Calculated properties

Compound, Space group, Functional, Volume at 300 K with vibrations by PBEsol [Å³ per atom], observed
NdRu2BeC, "Cmcm, orthorhombic", "PBEsol, at 300 K with vibrations", 14.48, -
Fe3Ni2B4, Immm, "PBEsol, at 300 K with vibrations", 8.51, -
Er2Pd6Be, "Fm-3m, cubic", "PBEsol, at 300 K with vibrations", 15.85, -
VFeP, "Pnma, orthorhombic", "PBEsol, at 300 K with vibrations", 11.18, -
wurtzite BP, -, "PBEsol, at 300 K with vibrations", 11.65, BP (F-43m): volume 11.77 Å³/atom (diffraction)
YTcB2, Pnma, "PBEsol, at 300 K with vibrations", 12.47, -
Tb2NiAsP, "P6_3/mmc, hexagonal", "PBEsol, at 300 K with vibrations", 19.46, -
BaNdBi6, "Fm-3m, cubic", "PBEsol, at 300 K with vibrations", 31.62, -